Calculated properties

Hf₂SnSb₃ [P4̄m2, tetragonal], ε_biax = +2.25% in the (100) plane by N12 => volume per atom 23.1 Å3/atom
BaCaTe2 [R-3m] by PET-MAD-S 1.6 (machine-learned potential) => volume per atom 37.8 Å3/atom
Sc₂Se₂Te [Immm, orthorhombic] by AK13 => average high-frequency dielectric constant 8.742, directionally averaged long-wavelength refractive index 2.957
zinc blende BeTe, sheared by +1.12% between the [110] and [001] axes by r2SCAN meta-GGA (remark: without LO-TO splitting) => highest Γ-point phonon frequency 460 1/cm; vs lab value: BeTe (F-43m): highest zone-centre phonon 461 cm⁻¹ (film, Raman scattering)
Ga₃P₂As [P3m1, trigonal], ε_biax = -1.5% in the (0001) plane by PET-OMAD-S (machine-learned potential) => E(ε) − E(0) 5.052 meV per atom, average in-plane stress (tensile positive) -2.644 GPa
ScAlPAs [P3m1, trigonal] by r2SCAN meta-GGA => harmonic mean of the directional hole effective masses 0.425 m₀
Au3ZnAl2 [P4/mmm] by MACE-MPA-0 (machine-learned potential) (remark: without LO-TO splitting) => highest Γ-point phonon frequency 255 1/cm
CsCl-type CoGa by r2SCAN meta-GGA => formation energy from the elements -0.18 eV atom⁻¹; vs lab value: formation enthalpy -71 kJ/mol (B2)
W₂Si₃C₅ [P3m1, trigonal] by r2SCAN meta-GGA => volume per atom 11.4 Å3/atom
H₅NCl₂ [Imm2, orthorhombic] by r2SCAN+D3(BJ) (remark: without LO-TO splitting) => highest Γ-point phonon frequency 3306 1/cm
BiGaO3 [R-3] by SG4 => harmonic mean of the directional hole effective masses 1.512 m₀
CaMg₂Se₃ [Immm, orthorhombic] by SG4 => frequency of the lowest Γ-point optical mode (negative values denote imaginary frequencies) 90.16 1/cm, average high-frequency dielectric constant 6.581, directionally averaged long-wavelength refractive index 2.565
Ti3Cu4 [I4/mmm], +1% uniaxial strain along [001] by r2SCAN meta-GGA => DOS within ~0.2 eV of E_F 0.404 states/eV per atom, spin polarization near E_F -4.62 %, max. atomic spin moment m_s 0.402 μB, E(ε) − E(0) 0.633 meV per atom, longitudinal stress in uniaxial tension (+) or compression (−) 1.356 GPa; vs lab value: unstrained Ti3Cu4 (I4/mmm): ordered moment 0.17 μB (single crystal, for Ti, 5 K, single-crystal neutron diffraction)
Sc₄Sb₂AsTe [Cmmm, orthorhombic] by r2SCAN meta-GGA => volume per atom 24.2 Å3/atom
Al₄BAs₃Bi₂ [R3m, rhombohedral] by PET-OMat-S (machine-learned potential) => modulus of rigidity (Hill average) 23.23 GPa, Hill-averaged Young's modulus 60.90 GPa, elastic stiffness c11 75.42 GPa, elastic stiffness c12 35.70 GPa, elastic stiffness c13 39.11 GPa, elastic stiffness c33 113.3 GPa
L21 Co₂MnTi by GGA-PBEsol => computed band-gap energy 0.00 eV